Cs4Re6S13 (C2/c): calculated and measured properties

### Volume
| source | value | notes |
|---|---|---|
| experiment | 25.29 Å³/atom | diffraction |
| r2SCAN+rVV10 | 24.87 Å³/atom | calculated |